Computed values

compound	space group	system	theory	result	observed
HfB₂	P6/mmm, No. 191	in the AlB₂ lattice	WC	calculated energy gap 0.00 eV	unstrained HfB2 (P6/mmm): band gap 0 eV (a metal, no gap)
CdHgSTe	R3m, No. 160	1 GPa	PBEsol+D3	wavenumber of the lowest-lying optical phonon at the Brillouin zone centre (negative if imaginary) 15.08 cm⁻¹	-
cubic CaTiO₃	Pm3̄m, No. 221	+1% biaxial strain parallel to (001)	PBE	calculated energy gap 1.88 eV	unstrained CaTiO3 (orthorhombic perovskite, Pnma): band gap 3.5 eV
NaFeF₃	Cmcm, No. 63	without spin polarization	PBEsol	unit cell dimension b 9.745 angstrom; c lattice constant 7.165 angstrom; mass density 4.308 g/cm³; mean nearest-neighbour distance 2.011 angstrom	NaFeF3 (Cmcm): a = 3.138, b = 10.209, c = 7.459 Å (300 K, diffraction, on the paper's own axes)
Cs₂BiPb₃	R3̄m, No. 166	-	SevenNet-l3i5 (machine-learned potential)	incompressibility 24 GPa	-
Zn₂BNbAs₄	I4̄, No. 82	-	PET-MAD-S 1.6 (machine-learned potential)	wavenumber of the lowest-lying optical phonon at the Brillouin zone centre (negative if imaginary) 73.26 cm⁻¹	-
Pb2HfZrO6	P4/mmm	at 12 GPa	MACE-MPA-0 (machine-learned potential)	average volume per atom 13.7 Å^3/atom	-
ZnIn₂Se₄	I4̄, No. 82	-	PBE	calculated lowest direct band-gap energy E_dir 1.035 eV	smallest direct gap 1.82 eV (thiogallate, 300 K, optical)